DFT results

Within DFT (PBEsol), Ti6Zn2C in P-62m is found to have a density of states within about 0.2 eV of the Fermi level of 1.284 states/eV per atom, a shear modulus (Hill average) of 67.58 GPa, a Young's modulus (Hill average) of 174.7 GPa, an elastic constant C11 of 229.2 GPa, an elastic constant C12 of 92.70 GPa and an elastic constant C13 of 92.43 GPa.
Ca2LaSe3 in Immm was studied in DFT (r2SCAN), where its volume equals 26.9 Å³ per atom.
Within PET-MAD-S 1.6 (machine-learned potential), HfNb₂N₃ in P6̄m2 is found to have a shear modulus (Hill average) of 182.2 GPa, a Young's modulus (Hill average) of 438.9 GPa, an elastic constant C11 of 498.4 GPa, an elastic constant C12 of 158.9 GPa, an elastic constant C13 of 84.81 GPa and an elastic constant C33 of 570.3 GPa.
Within SOGGA11, In₂Si in C2/m is found to have a calculated band gap of 0.00 eV.
Within TASK, CdMg₂Zn₂Se₅ in R3m is found to have a hole mass (harmonic mean over directions) of 0.559 m_e.
Within vdW-DF-C09, AlGaSe₅ in I4̄ is found to have a bulk modulus of 31 GPa.
CdZn₂S₂Se in I4̄m2 (at 1 GPa) was studied in DFT (PBEsol) (remark: without LO-TO splitting), where its highest zone-center phonon frequency equals 312 cm⁻¹.
NaAgCl₆ in R3̄ was studied in M11-L (remark: doubtful: the gap is so narrow that the bands may be inverted), where its hole mass (harmonic mean over directions) equals 3.872 m_e.
Ta₂Ti₃VC₃ in P3m1 was studied in PET-OMAD-S (machine-learned potential) (remark: without LO-TO splitting), where its highest zone-center phonon frequency equals 664 cm⁻¹.
Ca₂Au₂PSb in P3m1 (at 2 GPa) was studied in DFT (r2SCAN), where its lowest optical phonon at the zone centre (negative if imaginary) equals 54.22 cm⁻¹.
Within DFT (r2SCAN), TaPtTl in F4̄3m is found to have a hole mass (harmonic mean over directions) of 0.544 m_e.
Within SG4, HfTaV2Ge2 in P4mm is found to have a volume of 15.5 Å³ per atom.
TiRuPdPt in Pmmm was studied in DFT (PBEsol), where its bulk modulus equals 253 GPa.
CuRh₂Al₄ in Cmmm was studied in rev-vdW-DF2, where its volume equals 14.6 Å³ per atom.
Within hybrid DFT (HSE06), Mo3Rh in Pm-3n is found to have a Poisson's ratio (Hill average) of 0.332, a longitudinal speed of sound in a polycrystal of 6.339 km/s, a transverse speed of sound in a polycrystal of 3.177 km/s and an elastic Debye temperature of 430.7 K.
Mg₅Pd in P6̄2m was studied in DFT (LDA), where its formation energy equals -0.23 eV per atom.
RhCo₃Al₄ in P4/mmm was studied in DFT (r2SCAN), where its volume equals 11.8 Å³ per atom.
Within DFT (LDA), Na2Li2Cl3Br in P4/mmm (remark: doubtful: it includes the strain energy of another functional's geometry) is found to have a formation energy of -1.90 eV per atom.
Be2SSe in P-4m2 (at 3 GPa) was studied in DD-r²SCANH, where its calculated smallest direct gap equals 4.103 eV.
TaNbWSi₆ in P2 was studied in DFT (PBEsol), where its lowest optical phonon at the zone centre (negative if imaginary) equals 131.0 cm⁻¹, its electron-phonon coupling constant λ equals 0.295 and its electrons' mean free path at 300 K equals 7.927 nm.
Within hybrid DFT (HSE06), FePt₂Sb in I4/mmm (on the lattice of FeRh2Sb) is found to have a net magnetic moment of 0.94 μB per atom.
Within DFT (PBEsol), Ti₄MoWAl₆ in C2/m is found to have a calculated band gap of 0.00 eV.
ErVO₄ in I4₁/a was studied in hybrid DFT (HSE06), where its calculated band gap equals 4.25 eV.
Within hybrid DFT (HSE06), MgB₂C₂ in I4/mcm is found to have a calculated smallest direct gap of 2.040 eV.
Within hybrid DFT (HSE06), In₃Ga₄P₆As in R3m (-3% biaxial strain in the (0001) plane) is found to have a calculated band gap of 1.62 eV.
Co₂GaBiO₆ in R3 was studied in SevenNet-0 (machine-learned potential) (remark: not the ground state), where its lowest optical phonon at the zone centre (negative if imaginary) equals 98.95 cm⁻¹.
Within SevenNet-l3i5 (machine-learned potential), ordered Cs₀.₅Rb₁.₅Se in P4̄m2 is found to have a lowest optical phonon at the zone centre (negative if imaginary) of 35.61 cm⁻¹.
Co₂HfSi₂ in I4/mmm (+1.5% biaxial strain in the (100) plane) was studied in TM, where its density of states within about 0.2 eV of the Fermi level equals 0.443 states/eV per atom, its energy relative to the unstrained cell equals 6.523 meV/atom and its mean in-plane stress, positive in tension equals 5.343 GPa.
Within mBEEF, wurtzite CdTe is found to have a volume of 35.5 Å³ per atom. Measurements on CdTe (F-43m) find a volume of 34.01 Å³/atom (diffraction).
Within MACE-MPA-0 (machine-learned potential), Sc₂HfZn₆ in P6/mmm is found to have a volume of 17.2 Å³ per atom.
PtCoNi2Ge2 in P4mm was studied in DFT (r2SCAN), where its calculated band gap equals 0.00 eV.
Within DFT (r2SCAN), A-La₂O₃ is found to have a formation energy of -3.76 eV per atom. As measured, La2O3 (P-3m1) has a formation enthalpy of -1793 kJ/mol (298 K, combustion calorimetry).